Computed values

NiSi3P4 (I-42m) (temperature: 300) was studied in HSE06, where its κ_L along the highest-κ_L direction (BTE, HSE06, 300 K) equals 49.27 W m⁻¹ K⁻¹, its direction-averaged LTC in the isotopically pure limit at 300 K (phonon BTE at the HSE06 level) equals 49.01 W m⁻¹ K⁻¹, its four-phonon scattering fraction for heat-carrying phonons at 300 K (BTE, HSE06) equals 4.5 %, its mean free path above which phonons carry half of the heat at 300 K (Boltzmann transport, HSE06) equals 280.8 nm, its lattice thermal conductivity κ_a at 300 K (Boltzmann transport, HSE06 hybrid functional) equals 49.27 W m⁻¹ K⁻¹ and its HSE06 phonon thermal conductivity in the b direction at 300 K from Boltzmann transport theory equals 49.27 W m⁻¹ K⁻¹. In the lab, NiSi3P4 (I-42m) shows a thermal conductivity of 10 W/(m K) (polycrystal, 300 K, PPMS thermal transport option).
Ti3O3N2 (Cmcm) was studied in HSE06, where its κ_L along the highest-κ_L direction (BTE, HSE06, 300 K) equals 11.09 W m⁻¹ K⁻¹.
Within HSE06, MgNi2F6 (P-31m) (temperature: 300) (remark: without scattering by spins) is found to have a κ_L along the highest-κ_L direction (BTE, HSE06, 300 K) of 10.15 W m⁻¹ K⁻¹, a direction-averaged LTC in the isotopically pure limit at 300 K (phonon BTE at the HSE06 level) of 9.55 W m⁻¹ K⁻¹, a lattice thermal conductivity κ_a at 300 K (Boltzmann transport, HSE06 hybrid functional) of 10.15 W m⁻¹ K⁻¹, a HSE06 phonon thermal conductivity in the b direction at 300 K from Boltzmann transport theory of 10.15 W m⁻¹ K⁻¹ and a c-axis κ_l at T = 300 K obtained by solving the BTE at the HSE06 level of 7.93 W m⁻¹ K⁻¹.
Within HSE06, Li7NbO6 (R3) is found to have a κ_L along the highest-κ_L direction (BTE, HSE06, 300 K) of 4.22 W m⁻¹ K⁻¹.
ordered Cd0.25Zn0.75O (P-43m) was studied in HSE06, where its κ_L along the highest-κ_L direction (BTE, HSE06, 300 K) equals 22.18 W m⁻¹ K⁻¹.
Within HSE06, ZnInAlTe4 (I-4) (temperature: 300) is found to have a κ_L along the highest-κ_L direction (BTE, HSE06, 300 K) of 5.51 W m⁻¹ K⁻¹, a direction-averaged LTC in the isotopically pure limit at 300 K (phonon BTE at the HSE06 level) of 4.91 W m⁻¹ K⁻¹, a four-phonon scattering fraction for heat-carrying phonons at 300 K (BTE, HSE06) of 9.6 %, a mean free path above which phonons carry half of the heat at 300 K (Boltzmann transport, HSE06) of 113.4 nm, a lattice thermal conductivity κ_a at 300 K (Boltzmann transport, HSE06 hybrid functional) of 4.49 W m⁻¹ K⁻¹ and a HSE06 phonon thermal conductivity in the b direction at 300 K from Boltzmann transport theory of 4.49 W m⁻¹ K⁻¹.
Within HSE06, BaSb2O6 (P-31m) is found to have a κ_L along the highest-κ_L direction (BTE, HSE06, 300 K) of 10.87 W m⁻¹ K⁻¹.
Al2CS (I-42d) was studied in HSE06, where its κ_L along the highest-κ_L direction (BTE, HSE06, 300 K) equals 67.26 W m⁻¹ K⁻¹.
SrSc2O4 (Cmcm) was studied in HSE06, where its κ_L along the highest-κ_L direction (BTE, HSE06, 300 K) equals 10.72 W m⁻¹ K⁻¹.
chalcopyrite CdGeP2 (I-42d) was studied in HSE06, where its κ_L along the highest-κ_L direction (BTE, HSE06, 300 K) equals 15.59 W m⁻¹ K⁻¹.
Within HSE06, AgMg2InS4 (I-42m) (temperature: 300) is found to have a κ_L along the highest-κ_L direction (BTE, HSE06, 300 K) of 4.07 W m⁻¹ K⁻¹, a direction-averaged LTC in the isotopically pure limit at 300 K (phonon BTE at the HSE06 level) of 3.71 W m⁻¹ K⁻¹, a four-phonon scattering fraction for heat-carrying phonons at 300 K (BTE, HSE06) of 22.5 %, a mean free path above which phonons carry half of the heat at 300 K (Boltzmann transport, HSE06) of 52.1 nm, a lattice thermal conductivity κ_a at 300 K (Boltzmann transport, HSE06 hybrid functional) of 4.07 W m⁻¹ K⁻¹ and a HSE06 phonon thermal conductivity in the b direction at 300 K from Boltzmann transport theory of 4.07 W m⁻¹ K⁻¹.
Cd2Si2AsP3 (C2) was studied in HSE06, where its κ_L along the highest-κ_L direction (BTE, HSE06, 300 K) equals 11.25 W m⁻¹ K⁻¹.
Within HSE06, ThOS (P4/nmm) is found to have a κ_L along the highest-κ_L direction (BTE, HSE06, 300 K) of 12.67 W m⁻¹ K⁻¹.
Ca2In2O5 (Pnma) was studied in HSE06, where its κ_L along the highest-κ_L direction (BTE, HSE06, 300 K) equals 4.36 W m⁻¹ K⁻¹.
BaZn2O3 (Immm) was studied in HSE06, where its κ_L along the highest-κ_L direction (BTE, HSE06, 300 K) equals 4.08 W m⁻¹ K⁻¹.
Mg2ZnO3 (P-3m1) was studied in HSE06, where its κ_L along the highest-κ_L direction (BTE, HSE06, 300 K) equals 13.74 W m⁻¹ K⁻¹ and its HSE06 isotope effect P = κ_pure/κ_nat − 1 on the lattice thermal conductivity at 300 K equals 3.7 %.